Computed values

BiCd4O4Y [P4/mmm] by DFT (PBE) => isotropic shear modulus μ (Hill approximation) 20.85 GPa, VRH Young's modulus 56.85 GPa, single-crystal elastic constant C11 99.55 GPa, single-crystal elastic constant C12 81.12 GPa, single-crystal elastic constant C13 46.05 GPa, single-crystal elastic constant C33 89.63 GPa
GeLaPt2Si [Pmm2] by PET-OMat-S (machine-learned potential) => isotropic shear modulus μ (Hill approximation) 33.69 GPa, VRH Young's modulus 92.98 GPa
CrFeNiCu [P4mm] by MACE-MPA-0 (machine-learned potential) => isotropic shear modulus μ (Hill approximation) 66.24 GPa, VRH Young's modulus 175.5 GPa, single-crystal elastic constant C11 278.6 GPa, single-crystal elastic constant C12 82.70 GPa, single-crystal elastic constant C13 134.4 GPa, single-crystal elastic constant C33 238.6 GPa
Fe3PdPt3 [R3] by EAM (force field) => isotropic shear modulus μ (Hill approximation) 55.08 GPa, VRH Young's modulus 152.8 GPa, single-crystal elastic constant C11 325.9 GPa, single-crystal elastic constant C12 186.8 GPa, single-crystal elastic constant C13 162.7 GPa, single-crystal elastic constant C33 345.8 GPa
CsCdCl3 (cesium cadmium trichloride) [R3m], cell parameters taken from CsGeCl3 by DFT-LDA => isotropic shear modulus μ (Hill approximation) 18.68 GPa, VRH Young's modulus 48.75 GPa, Poisson's ratio (Voigt–Reuss–Hill average) 0.305, isotropic aggregate V_P 3.948 km/s, polycrystalline transverse sound velocity 2.092 km/s
Mo2SeTe3 [P-3m1], ordering with P-3m1 symmetry, 20% of pairs unlike by DFT-LDA => isotropic shear modulus μ (Hill approximation) 33.77 GPa, VRH Young's modulus 81.57 GPa, single-crystal elastic constant C11 149.6 GPa, single-crystal elastic constant C12 37.84 GPa, single-crystal elastic constant C13 14.09 GPa, single-crystal elastic constant C33 51.24 GPa
Co3Mo5Pt2 [P4/mmm] by MACE-MPA-0 (machine-learned potential) => isotropic shear modulus μ (Hill approximation) 118.6 GPa, VRH Young's modulus 311.8 GPa, single-crystal elastic constant C11 450.0 GPa, single-crystal elastic constant C12 172.6 GPa, single-crystal elastic constant C13 199.6 GPa, single-crystal elastic constant C33 479.5 GPa
trigonal Se [P3221] by r2SCAN meta-GGA => isotropic shear modulus μ (Hill approximation) 7.74 GPa, VRH Young's modulus 19.66 GPa, single-crystal elastic constant C11 13.49 GPa, single-crystal elastic constant C12 5.41 GPa, single-crystal elastic constant C13 13.83 GPa; vs measured: shear modulus = 6.46 GPa (gray), Young's modulus = 24 GPa, C11 = 18.7 GPa (hexagonal, single crystal, 300 K), C12 = 7.1 GPa (hexagonal, single crystal, 300 K), C13 = 20.2 GPa (single crystal)
wurtzite GaN [P63mc] by DFT (PBE) => isotropic shear modulus μ (Hill approximation) 104.5 GPa, VRH Young's modulus 260.3 GPa, single-crystal elastic constant C11 323.1 GPa, single-crystal elastic constant C12 111.1 GPa, single-crystal elastic constant C13 77.90 GPa; vs measured: shear modulus = 121 GPa (hexagonal, Voigt average of measured single-crystal stiffnesses), Young's modulus = 294 GPa, C11 = 377 GPa (wurtzite, single crystal, 300 K, ultrasound resonance), C12 = 141 GPa (wurtzite, 300 K), C13 = 106 GPa (wurtzite, single crystal, bulk)
BeSe (beryllium selenide) [F-43m], cell parameters taken from BeS by DFT (PBEsol) => isotropic shear modulus μ (Hill approximation) 63.92 GPa, VRH Young's modulus 167.9 GPa, single-crystal elastic constant C11 206.2 GPa, single-crystal elastic constant C12 122.0 GPa, single-crystal elastic constant C44 84.58 GPa
In4P3As [I-42m] by PET-OMAD-S (machine-learned potential) => isotropic shear modulus μ (Hill approximation) 30.14 GPa, VRH Young's modulus 77.79 GPa, single-crystal elastic constant C11 87.42 GPa, single-crystal elastic constant C12 49.10 GPa, single-crystal elastic constant C13 49.05 GPa, single-crystal elastic constant C33 87.66 GPa
FeNi2Pt [R-3m] by PET-OMat-S (machine-learned potential) => isotropic shear modulus μ (Hill approximation) 81.10 GPa, VRH Young's modulus 214.2 GPa, single-crystal elastic constant C11 337.8 GPa, single-crystal elastic constant C12 146.2 GPa, single-crystal elastic constant C13 122.8 GPa, single-crystal elastic constant C33 335.7 GPa
wurtzite CdTe [P63mc] by DFT (PBE) => isotropic shear modulus μ (Hill approximation) 13.39 GPa, VRH Young's modulus 35.71 GPa, single-crystal elastic constant C11 54.62 GPa, single-crystal elastic constant C12 28.79 GPa, single-crystal elastic constant C13 22.65 GPa; vs measured: CdTe (F-43m): shear modulus = 14.2 GPa; CdTe (zincblende, F-43m): Young's modulus = 37 GPa
TaAl [P4/mmm] by SevenNet-0 (machine-learned potential) => isotropic shear modulus μ (Hill approximation) 35.09 GPa, VRH Young's modulus 98.99 GPa, single-crystal elastic constant C11 209.1 GPa, single-crystal elastic constant C12 172.7 GPa, single-crystal elastic constant C13 173.3 GPa, single-crystal elastic constant C33 202.5 GPa
AlCuMn4Se8 [F-43m] by PET-OMat-S (machine-learned potential) => isotropic shear modulus μ (Hill approximation) 21.20 GPa, VRH Young's modulus 57.41 GPa, single-crystal elastic constant C11 81.34 GPa, single-crystal elastic constant C12 57.61 GPa, single-crystal elastic constant C44 31.25 GPa
CdMgCl4 [C2/m] by r2SCAN+D3(BJ) => isotropic shear modulus μ (Hill approximation) 12.36 GPa, VRH Young's modulus 31.44 GPa
GeSi5Sn2 [Pm] by DFT-LDA => isotropic shear modulus μ (Hill approximation) 40.53 GPa, VRH Young's modulus 102.6 GPa, Poisson's ratio (Voigt–Reuss–Hill average) 0.266, Vickers hardness (empirical model) 6.120 GPa, isotropic aggregate V_P 5.618 km/s, polycrystalline transverse sound velocity 3.171 km/s
AgAl2Cu2 [R3m] by EAM (force field) => isotropic shear modulus μ (Hill approximation) 34.81 GPa, VRH Young's modulus 94.71 GPa, single-crystal elastic constant C11 174.1 GPa, single-crystal elastic constant C12 90.57 GPa, single-crystal elastic constant C13 79.40 GPa, single-crystal elastic constant C33 172.5 GPa
MnFePt6 [P4/mmm] by PET-OMat-S (machine-learned potential) => isotropic shear modulus μ (Hill approximation) 77.49 GPa, VRH Young's modulus 205.2 GPa, single-crystal elastic constant C11 263.0 GPa, single-crystal elastic constant C12 160.9 GPa, single-crystal elastic constant C13 159.2 GPa, single-crystal elastic constant C33 262.2 GPa
KLaTi2O6 [Fm-3m] by SevenNet-l3i5 (machine-learned potential) => isotropic shear modulus μ (Hill approximation) 96.60 GPa, VRH Young's modulus 244.0 GPa, single-crystal elastic constant C11 306.0 GPa, single-crystal elastic constant C12 104.1 GPa, single-crystal elastic constant C44 93.82 GPa, Poisson's ratio (Voigt–Reuss–Hill average) 0.263
H6PtRb2 [Fm-3m] by vdW-DF => isotropic shear modulus μ (Hill approximation) 6.81 GPa, VRH Young's modulus 17.66 GPa, single-crystal elastic constant C11 23.62 GPa, single-crystal elastic constant C12 9.78 GPa, single-crystal elastic constant C44 6.75 GPa
AlN2Y [P-4m2] by MACE-MPA-0+D3(BJ) (machine-learned potential) => isotropic shear modulus μ (Hill approximation) 25.75 GPa, VRH Young's modulus 72.59 GPa, single-crystal elastic constant C11 236.4 GPa, single-crystal elastic constant C12 94.11 GPa, single-crystal elastic constant C13 129.7 GPa, single-crystal elastic constant C33 123.5 GPa
Al2In3N6Sc [P31m] by PET-MAD-S 1.6 (machine-learned potential) => isotropic shear modulus μ (Hill approximation) 71.42 GPa, VRH Young's modulus 186.9 GPa, single-crystal elastic constant C11 264.6 GPa, single-crystal elastic constant C12 123.3 GPa, single-crystal elastic constant C13 103.6 GPa, single-crystal elastic constant C33 274.5 GPa
N3NbTa2 [R32] by SevenNet-l3i5 (machine-learned potential) => isotropic shear modulus μ (Hill approximation) 193.1 GPa, VRH Young's modulus 485.9 GPa, single-crystal elastic constant C11 562.9 GPa, single-crystal elastic constant C12 242.9 GPa, single-crystal elastic constant C13 151.1 GPa, single-crystal elastic constant C33 810.2 GPa
AlCu2InO4 [P-31m] by SevenNet-l3i5 (machine-learned potential) => isotropic shear modulus μ (Hill approximation) 53.31 GPa, VRH Young's modulus 143.1 GPa, maximum zone-centre vibrational frequency of the computational cell 734.0 cm⁻¹, energy per atom referenced to the P-3m1 atomic arrangement -48.51 meV/atom
AlGa2P2Sb [P3m1] by r2SCAN+rVV10 => isotropic shear modulus μ (Hill approximation) 45.31 GPa, VRH Young's modulus 113.3 GPa, single-crystal elastic constant C11 143.7 GPa, single-crystal elastic constant C12 43.87 GPa, single-crystal elastic constant C13 36.40 GPa
KNa2CuO2 [I4mm] by r2SCAN meta-GGA => isotropic shear modulus μ (Hill approximation) 7.29 GPa, VRH Young's modulus 20.72 GPa, single-crystal elastic constant C11 79.64 GPa, single-crystal elastic constant C12 15.15 GPa, single-crystal elastic constant C13 36.84 GPa
NbScSn2 [Pmn2_1] by PET-OMat-S (machine-learned potential) => isotropic shear modulus μ (Hill approximation) 33.35 GPa, VRH Young's modulus 89.19 GPa
CoIr2NiSi4 [Pm] by MACE-MPA-0 (machine-learned potential) => isotropic shear modulus μ (Hill approximation) 88.01 GPa, VRH Young's modulus 228.7 GPa
As4Ga2PSb3 [R3m] by PET-OMat-S (machine-learned potential) (remark: doubtful: the cells may differ in a second way, such as a distortion that only some of them made, so their differences needn't come from the stated change) => isotropic shear modulus μ (Hill approximation) 22.98 GPa, VRH Young's modulus 58.80 GPa, single-crystal elastic constant C11 97.52 GPa, single-crystal elastic constant C12 32.12 GPa, single-crystal elastic constant C13 27.87 GPa, single-crystal elastic constant C33 50.70 GPa
AlCo4W [F-43m] by PET-OMat-S (machine-learned potential) => isotropic shear modulus μ (Hill approximation) 96.58 GPa, VRH Young's modulus 253.1 GPa, single-crystal elastic constant C11 324.4 GPa, single-crystal elastic constant C12 171.7 GPa, single-crystal elastic constant C44 113.0 GPa, Poisson's ratio (Voigt–Reuss–Hill average) 0.310
TaNb3V2C3 [Cm] by MACE-MPA-0 (machine-learned potential) => isotropic shear modulus μ (Hill approximation) 83.53 GPa, VRH Young's modulus 224.5 GPa